Calculated properties

1. MgCdZnSe$_3$ (magnesium cadmium zinc selenide) (Imm2, orthorhombic): PBEsol+D3(BJ) calculated lowest direct bandgap 1.341 eV
2. Ta$_2$O$_5$ (tantalum oxide) (Cmmm, orthorhombic), sheared by +5.4% between the [001] and [100] axes: DSH calculated lowest direct bandgap 5.173 eV; vs experimental value: unstrained Ta2O5 (Amm2): band gap = 4.0 eV (powder, diffuse reflectance)
3. Sr$_4$PbO$_5$ (strontium lead oxide) (I4/mmm, tetragonal): DFT (PBEsol) calculated lowest direct bandgap 0.816 eV
4. Al1 Cd1 P1 Te1 (R3m, rhombohedral): DFT (PBEsol) calculated lowest direct bandgap 0.470 eV
5. Ba2TlNbO6 (R-3): mTASK calculated lowest direct bandgap 3.288 eV
6. Cl1 In1 O3 Se1 (P2$_1$/m, monoclinic): hybrid DFT (HSE06) calculated lowest direct bandgap 4.428 eV
7. Ti$_3$SnO$_8$ (titanium tin oxide) (P2, monoclinic), under uniaxial strain of +1.5% in the [100] direction: r2SCANh calculated lowest direct bandgap 3.867 eV
8. S5 Se3 Sn2 Zr2 (P3m1, trigonal), under 4 GPa: DFT (LDA) calculated lowest direct bandgap 1.048 eV
9. Al2 As1 P1 (R$\bar{3}$m, rhombohedral), in the Ga$_2$PAs lattice: sX-LDA calculated lowest direct bandgap 0.881 eV
10. C$_{14}$H$_{10}$N$_4$O$_4$ (P$\bar{1}$, triclinic): DD-r2SCANH calculated lowest direct bandgap 6.576 eV
11. Cl4 Si1 (I$\bar{4}$3m, cubic): RS-DDH calculated lowest direct bandgap 10.38 eV
12. trigonal F$_{6}$LiTiTl (P312), +3% biaxial strain in the (0001) plane: DFT (r2SCAN) calculated lowest direct bandgap 3.711 eV
13. SrLa$_2$HfO$_6$ (strontium lanthanum hafnium oxide) (R$\bar{3}$, rhombohedral): hybrid DFT (HSE06) calculated lowest direct bandgap 5.787 eV
14. Na1 O6 Sb1 Sc2 (R3, rhombohedral): DD-r2SCANH calculated lowest direct bandgap 6.247 eV
15. Cs$_2$PdHgBr$_6$ (cesium palladium mercury bromide) (I4/mmm, tetragonal), under uniaxial strain of -2% in the [100] direction: evGW0@PBEsol calculated lowest direct bandgap 2.555 eV
16. Hf1 O1 S1 (P2$_1$3, cubic), +3% [001] uniaxial strain, lateral dimensions fixed: HSE06@PBE calculated lowest direct bandgap 4.814 eV
17. intermetallic Cs$_2$NiBi$_2$ (Cmcm, orthorhombic): r2SCANh calculated lowest direct bandgap 1.134 eV
18. MgPb$_3$S$_4$ (magnesium lead sulfide) (C2/m, monoclinic): TPSSh calculated lowest direct bandgap 1.814 eV
19. LaScAg2Cd2P4 (P3m1): DFT (PBEsol) calculated lowest direct bandgap 0.735 eV
20. C$_{12}$H$_4$N$_4$S$_3$ (Pna2$_1$, orthorhombic), under 4.5 GPa: r2SCAN-L calculated lowest direct bandgap 1.142 eV
21. ScAgHfSe$_4$ (scandium silver hafnium selenide) (Imma, orthorhombic): hybrid DFT (HSE06) calculated lowest direct bandgap 1.119 eV
22. RbLiSe (rubidium lithium selenide) (P4/nmm, tetragonal), under uniaxial strain of -1.2% in the [100] direction: PBE0@PBE calculated lowest direct bandgap 4.155 eV
23. chalcopyrite AgAlSe$_2$: hybrid DFT (HSE06) calculated lowest direct bandgap 2.326 eV; vs experimental value: band gap = 2.55 eV
24. Al3 As2 In1 P2 (P3m1, trigonal), -1.5% [11$\bar{2}$0] uniaxial strain, lateral dimensions fixed: mBJ calculated lowest direct bandgap 2.370 eV